Calculated properties

## RhZr2Se6 in R-3
r2SCAN results
volume: 25.0 A^3/atom

## Li5PO in Cmcm
a learned potential, on a structure that the potential relaxed and DFT didn't results
MLIP-relaxed volume (no DFT relaxation): 11.26 A^3/atom
MLIP formation energy (MLIP-relaxed structure, no DFT relaxation): -1.302 eV/atom
energy relative to competing phases from a machine-learning potential, on a geometry optimized with the potential but not with DFT: 57 meV atom⁻¹

## Ti5W2Os5Si6 (titanium tungsten osmium silicide) in No. 1
PBE results
ρ: 10.99 g/cm³
energy relative to competing phases: 29 meV atom⁻¹
atomization energy per atom: 6.90 eV/atom
electronic DOS g(EF): 0.38 per eV per atom

## Li4MgOsO6 (lithium magnesium osmium oxide) in No. 5
r2SCAN results
formation energy per atom: -2.02 eV/atom

## cadmium metaborate (CdB2O4) in No. 29
r²SCANh results
calculated direct gap Eg^dir: 4.93 eV
ρ: 4.43 g/cm³

## KTl2AlF6 in Fm-3m
PBE results
total magnetic moment per atom: 0.00 μB per atom

## CaCuPt2O6 (calcium copper platinum oxide) in No. 65, double counting: following, kelvin: 600
PBEsol+DMFT at 600 K, paramagnetic results
largest long-time local moment (z component, paramagnetic DMFT): 0.8 μ_B
largest single-axis instantaneous local moment from dynamical mean-field theory: 0.92 μ_B

## CsKPd2F6 in Fm-3m
HSE06 results
total magnetic moment per atom: 0.00 μB per atom

## zirconia (ZrO2) in No. 139
PBE results
total magnetic moment per atom: 0.00 μB per atom

## Mn2GeP in P-6m2
r2SCAN results
calculated electronic band gap: 0.00 eV

## lead fluorobromide (PbBrF) in No. 62
HSEsol results
volume: 22.9 A^3/atom
observed: PbBrF (P4/nmm): volume 22.10 Å³/atom (diffraction)

## Sc3Ni3BeSi2 (scandium nickel beryllium silicide) in No. 189
r2SCAN results
B0: 132 GPa

## GaSe5SCl3 in Cm
rev-vdW-DF2 results
calculated direct gap Eg^dir: 1.77 eV

## CuCr2O4 in I41/amd, transition: Curie
r²SCAN disordered spins, mean field results
TC^MFA (disordered spins): 267 K

## URuGa in P-62m, no spin
r2SCAN results
formation energy per atom: -0.33 eV/atom

## intermetallic Zr5Ga3 in No. 193
PBE results
total magnetic moment per atom: 0.00 μB per atom